Task: estimate the LDA result for a 2D slab of Al2TeSe (parallel-stacked bilayer, Se on top of Te).
Answer: calculated band gap 1.40 eV

Task: estimate the PBE+D3(BJ) result for a 2D slab of PtSSe (parallel-stacked bilayer, Se on top of Pt).
Answer: calculated band gap 0.79 eV

Task: estimate the GW (G0W0 from PBE) result for monoclinic FeSeS (space group P2/m, No. 10) (1/1 SL).
Answer: calculated band gap 0.45 eV

Task: estimate the SCAN result for tetragonal CaSnF2I2 (space group P4mm, No. 99).
Answer: calculated band gap 2.39 eV

Task: estimate the GGA-PBEsol result for orthorhombic InGaAsBi (space group Pmm2, No. 25).
Answer: calculated band gap 0.00 eV

Task: estimate the GGA-PBEsol result for tetragonal Ba2ZrPbO6 (space group P4/mmm, No. 123) (1/1 SL).
Answer: calculated band gap 0.24 eV

Task: estimate the HSE06@PBE result for M'-yttrium tantalate (space group P2/c, No. 13).
Answer: calculated band gap 5.93 eV
As measured, YTaO4 (P2/c) has an optical gap of 5.1 eV (at an unstated temperature, from absorption and luminescence, on a powder).

Task: estimate the PW91 result for monoclinic Sn2SiGe (space group P2/m, No. 10) (1/1 SL).
Answer: calculated band gap 0.00 eV

Task: estimate the HSE result for monoclinic Mg2CdZnS4 (space group C2/m, No. 12).
Answer: calculated band gap 2.32 eV

Q: What does LDA give for tetragonal Ag2YInTe4 (space group I-4, No. 82) (1/1 SL)?
A: The calculated band gap is 1.07 eV.

Q: What does LDA (VWN) give for a sheet of ZrSSe (two layers, turned 180°, S over Se)?
A: The calculated band gap is 0.31 eV.

Q: What does HSE06@PBE give for BeBrCl (space group Pbam) (1 + 1 superlattice)?
A: The calculated band gap is 6.87 eV.

Task: estimate the PBE0@PBE result for cubic Cs2CdPbF6 (space group Fm-3m, No. 225) (1/1 SL).
Answer: calculated band gap 5.82 eV

Q: What does HSE03 give for In2AlNSb2 (space group I-4m2)?
A: The calculated band gap is 0.00 eV.

Q: What does HSE03 give for Si4C2SnGe (space group Pm) (1 + 1 superlattice)?
A: The calculated band gap is 0.64 eV.

Task: estimate the LDA result for a 2D slab of MoSeTe (two monolayers stacked with a 180° twist, tellurium above molybdenum).
Answer: calculated band gap 0.72 eV